| crystal | space group | case | method | remark | result | measured |
|---|---|---|---|---|---|---|
| Ni2 Si2 Zr1 | I4/mmm | +2.25% [100]/[001] shear strain | DFT-LDA | - | density of states within about 0.2 eV of the Fermi energy 0.582 states/eV per atom | - |
| Ag2 Al1 Cu2 | Imm2 | - | SG4 | - | density of states within about 0.2 eV of the Fermi energy 0.272 states/eV per atom | - |
| Au4 Co1 S7 Sn2 | C2 | - | HSE06 hybrid DFT | not the ground state | maximum atom-resolved spin moment 2.583 μ_B | - |
| Co3Pd2Fe3 | P3m1 | - | AM05 | - | calculated band gap 0.00 eV | - |
| B2 Ir2 Sr1 | Fddd | biaxial ε_∥ = +3%, (001) plane | DFT (PBEsol) | - | calculated band gap 0.00 eV | - |
| H3 Li1 Na2 O3 W1 | R3 | - | revTPSS | doubtful: it includes the strain energy of another functional's geometry | E_f -1.16 eV per atom | - |
| CaNiSb2 | P4/nmm | - | r2SCAN meta-GGA | - | density of states within about 0.2 eV of the Fermi energy 0.498 states/eV per atom | - |
| Rh3 Ta2 | I4/mmm | - | PET-OMat-S (machine-learned potential) | - | lowest optical phonon frequency at Γ (imaginary shown as negative) 81.49 1/cm | - |
| Cd1 Pb1 Rb2 Te4 | P4/nbm | - | MS-B86bl | doubtful: the gap is so narrow that the bands may be inverted | direction-averaged hole mass m_h (harmonic mean) 0.917 m₀ | - |
| As1 In2 O8 V1 | I4̄ | - | DFT (PBEsol) | doubtful | electron effective mass m* 3.10 m₀ | - |
| ordered Hf₀.₇₅Zr₀.₂₅O₂ | Amm2 | - | DFT (PBEsol) | without LO-TO splitting | maximum zone-center phonon frequency (no LO-TO splitting) 674 1/cm | - |
| Au2 Ba1 Cl2 S2 Sr1 | P4mm | - | DFT (PBEsol) | - | electron effective mass m* 0.30 m₀ | - |
| O4 Si1 Zr1 | I4₁/amd | biaxial ε_∥ = +2%, (110) plane | HSEsol | - | calculated lowest direct band-gap energy E_dir 6.625 eV | - |
| Al1 C2 V5 | Immm | - | BEEF-vdW | - | density of states within about 0.2 eV of the Fermi energy 0.552 states/eV per atom | - |
| Hg6TeS3Se2 | - | sheet, +2.4% biaxial strain in its plane | SCAN | - | direction-averaged hole mass m_h (harmonic mean) 0.246 m₀ | - |
| hexagonal BaF₂ | - | pressurized to 8 GPa | WC | - | electron effective mass m* 0.56 m₀ | - |
| Nb2 O5 | P1̄ | - | r2SCAN+D3(BJ) | - | calculated band gap 3.27 eV | Nb2 O5 (U3O8 type): band gap 3.3 eV |
| ordered Sn₀.₂Ge₀.₈ | R3̄m | - | r2SCAN+rVV10 | - | density of states within about 0.2 eV of the Fermi energy 0.096 states/eV per atom | - |
| In3 Ru1 | P4₂/mnm | -2.4% strain along the [100] axis, no transverse cell relaxation | MACE-MPA-0 (machine-learned potential) | - | elastic strain energy 6.653 meV per atom; uniaxial tensile stress (negative in compression) -3.978 GPa | - |
| C10H4F3NO2S | P21/c | at 6 GPa | PET-OMat-S+D3(BJ) (machine-learned potential) | - | atomic volume 8.9 Å3/atom | C10H4F3NO2S (P21/c) at ambient pressure: volume 11.35 Å³/atom (120 K, diffraction) |
| Bi1 I1 Sr2 | P4/mmm | - | DFT (PBEsol) | - | lowest optical phonon frequency at Γ (imaginary shown as negative) 35.22 1/cm | - |
| Cs2 Mg1 P2 Sn1 | P4̄m2 | - | r2SCAN meta-GGA | - | mass density 2.983 g/cc; mean nearest-neighbour distance 3.054 Å; lattice parameter a 4.655 Å; unit-cell edge length c 12.09 Å; mean distance d_avg of the 4 nearest atoms from the Sn site 2.664 Å | - |
| Ir7 Mo1 | P6̄m2 | - | PET-OMat-S (machine-learned potential) | - | atomic volume 14.6 Å3/atom | - |
| H6 Rb3 Rh1 | Fm3̄m | - | DFT (PBEsol) | - | Hill-averaged shear modulus G_H 15.09 GPa; Hill Young's modulus E_H 37.70 GPa; elastic stiffness constant C11 51.54 GPa; elastic stiffness constant C12 11.75 GPa; elastic stiffness constant C44 12.53 GPa | - |
| N3 W1 Y1 | C2/c | pressurized to 7.5 GPa | DFT (PBEsol) | - | atomic volume 13.3 Å3/atom | - |
| Hf2 Mo2 V3 | R3̄m | - | DFT (PBEsol) | - | lowest optical phonon frequency at Γ (imaginary shown as negative) 77.58 1/cm | - |
| Ga1 N4 Sc1 Y2 | Cmmm | in the Y₂ScInN₄ lattice | PBE0 | - | calculated band gap 2.35 eV | - |
| Al1 Fe14 Sn1 | Cmmm | biaxial ε_∥ = +2%, (010) plane | r2SCAN meta-GGA | - | atomic volume 12.7 Å3/atom | - |
| kaliochalcite (KH₃Cu₂S₂O₁₀) | - | - | DFT (PBEsol) | - | maximum atom-resolved spin moment 0.651 μ_B | - |
| Ca2HgO3 | P-3m1 | - | HSE06 hybrid DFT | - | electron effective mass m* 0.40 m₀ | - |
| Co1 Pt3 Sc4 | Pmm2 | - | r2SCAN meta-GGA | doubtful: it includes the strain energy of another functional's geometry | E_f -0.99 eV per atom | - |
| Mo1 Re1 Se8 W2 | Imm2 | - | GFN1-xTB (tight binding) | doubtful: it relaxed to a cell whose proportions differ from the given one's by over 8% | density of states within about 0.4 eV of the Fermi energy 0.247 states/eV per atom | - |